Calculated properties

sodium manganese trifluoride [Cmcm] by r2SCAN+U => atomic volume 12 A^3/atom [expt.: NaMnF3 (Pnma): volume 12.76 Å³/atom (diffraction)]
Na1 Ni3 O6 [C2/m] by r2SCAN+U => mass per unit volume 4.27 g/cc
Er1 Pb1 Rh1 [P-62m] by DFT-PBE => formation enthalpy -0.6 eV per atom
Cs1 I3 Na2 [Immm] by r2SCAN+rVV10 => calculated bandgap energy 4.1 eV
wurtzite magnesium telluride by HSE06 with spin-orbit coupling => calculated bandgap energy 3.1 eV [expt.: band gap 3.49 eV (β, wurtzite, direct)]
Cs1 La1 O4 Ti1 [P21] by DFT-HSE06 => magnetic moment per atom 0.0 μB/atom
N5 Ti3 Zr1 [Cm] by DFT-r2SCAN => mass per unit volume 4.84 g/cc, cohesive energy of the solid 6.55 eV per atom, density of states at the Fermi level 0.318 per eV per atom
UOsB4 [Pbam] by DFT-r2SCAN (remark: the magnetic order is undecided) => magnetic moment per atom 0.0 μB/atom
barium hexafluorozirconate [Cmme] by DFT-PBEsol => atomic volume 15 A^3/atom [expt.: volume 15.02 Å³/atom (293 K, diffraction)]
Bi3 Na3 Zn2 [Cmcm] by DFT (LDA) => atomic volume 26 A^3/atom
F2 H2 Na2 O10 S3 [P1] by DD-r2SCANH => calculated bandgap energy 11.1 eV
Be1 Bi1 Hf1 [R-3m] by DFT-r2SCAN => shear modulus of elasticity 16 GPa, Young's modulus 41 GPa
GeF4 [I-43m] by rev-vdW-DF2 => mass per unit volume 2.98 g/cc, energy above the convex hull of competing phases -518 meV per atom [expt.: density 3.148 g/cm³ (solid)]
calcium sulfide [F-43m] by r2SCAN+rVV10 => mass per unit volume 1.95 g/cc, cohesive energy of the solid 4.77 eV per atom [expt.: CaS (Fm-3m): cohesive energy 925 kJ/mol (heats of formation); CaS (cubic, Fm-3m): density 2.59 g/cm³ (298 K)]
Ba1 Cu3 O4 [Cmmm] by DFT-r2SCAN => magnetic moment per atom 0.0 μB/atom
CrB-type niobium monoboride [Cmcm], non-spin-polarized by DFT-PBE => mass per unit volume 7.51 g/cc, cohesive energy of the solid 7.42 eV per atom, density of states at the Fermi level 0.25 per eV per atom [expt.: NbB (Cmcm): density 7.5 g/cm³]